- cadmium cobalt manganese oxide (CdCoMn4O8) (F-43m): PBE+U volume per atom 12 A^3/atom
- ordered Si0.25Ge1.75Mo (Pm), +0.5% (001) biaxial strain: PET-OMAD-S (machine-learned potential) volume per atom 15 A^3/atom
- ruthenium palladium germanide (RuPdGe2) (Pmn2_1), -1.5% (100) biaxial strain: DFT-r2SCAN volume per atom 15 A^3/atom
- lithium bismuth fluoride (LiBiF6) (R-3): DFT (LDA) volume per atom 12 A^3/atom; vs lab value: volume 13.55 Å³/atom (diffraction)
- In6As5Sb (P3m1): DFT-PBEsol volume per atom 29 A^3/atom
- Si (I-43m), at 2 gigapascals: spline MEAM (force field) volume per atom 21 A^3/atom; vs lab value: Si (Fd-3m) at ambient pressure: volume 20.02 Å³/atom (300 K, diffraction)
- ordered Hf0.75Ti0.25O2 (Amm2): MACE-MPA-0 (machine-learned potential) volume per atom 11 A^3/atom
- Ta2NbSi6 (C222): rSCAN volume per atom 15 A^3/atom
- zirconium vanadium nitride (ZrV4N5) (Immm), uniaxial [100] strain of +2.4%: DFT-PBEsol volume per atom 9 A^3/atom
- ordered Ge0.5Si0.5N (R3m), +2% (0001) biaxial strain: PBE+D3(BJ) volume per atom 14 A^3/atom
- potassium tantalum niobium oxide (K2TaNbO6) (P4/mmm): PET-MAD-S 1.6 (machine-learned potential) volume per atom 13 A^3/atom
- Al2GaN2As (P3m1): PET-OMat-S (machine-learned potential) volume per atom 14 A^3/atom
- InGa2AlP4 (Amm2), -3% biaxial strain in the (100) plane: GFN1-xTB (tight binding) volume per atom 22 A^3/atom
- indium oxide (In2O3) (Pbcn), +1.5% (001) biaxial strain: DFT-PBE volume per atom 13 A^3/atom; vs lab value: unstrained In2O3 (R-3c): volume 12.61 Å³/atom (diffraction)
- cadmium oxide (CdO) (Fm-3m): DFT-PBE volume per atom 14 A^3/atom; vs lab value: volume 12.94 Å³/atom (diffraction)
- BaPb2Sn3O9 (P4/mmm): DFT-PBEsol volume per atom 14 A^3/atom
- Ba4AlFeNb2O12 (Amm2), +4.5% uniaxial strain along [010]: DFT-PBE volume per atom 14 A^3/atom
- intermetallic Ti6AgAu (P4/mmm), 33% unlike-species pairs, P4/mmm ordering: PET-OMat-S (machine-learned potential) volume per atom 17 A^3/atom
- HfMoSiN (R3m): PET-MAD-S 1.6 (machine-learned potential) volume per atom 14 A^3/atom
- Pb4SSeTe2 (C2): PET-OMat-S (machine-learned potential) volume per atom 32 A^3/atom
- NbSiC2 (P6_3mc): TPSS volume per atom 12 A^3/atom
- cubic double perovskite NbYBa2O6: DFT-PBE volume per atom 15 A^3/atom; vs lab value: volume 14.99 Å³/atom (diffraction)
- ordered Ge0.125Si0.875 (R3): DFT-PBEsol volume per atom 18 A^3/atom
- TaSbO5 (Pmma), at 8 GPa: DFT-PBEsol volume per atom 13 A^3/atom
- orthorhombic tridymite (SiO2) (C222_1): DFT (LDA) volume per atom 13 A^3/atom; vs lab value: volume 15.08 Å³/atom (diffraction)
- SnGe2SiO8 (Imm2): rigid-ion Morse (force field) volume per atom 10 A^3/atom
- lead tin hafnium oxide (PbSnHf2O6) (P4/mmm): DFT-PBE volume per atom 14 A^3/atom
- lanthanum titanium iron oxide (La2TiFeO6) (P4/mmm): DFT-PBE volume per atom 12 A^3/atom
- ScBP2 (P-3m1), at 5 gigapascals: DFT-r2SCAN volume per atom 15 A^3/atom
- gallium aluminum nitride (GaAl2N3) (Cm), 44% unlike-species pairs, Cm ordering: DFT-r2SCAN volume per atom 11 A^3/atom
- wurtzite Si0.5Ge0.5 (P6_3mc), uniaxial [11-20] strain of +1.2%: DFT (LDA) volume per atom 21 A^3/atom
- MoTi3Si3Ge (Pmm2), +2.4% (001) biaxial strain: DFT-PBEsol volume per atom 15 A^3/atom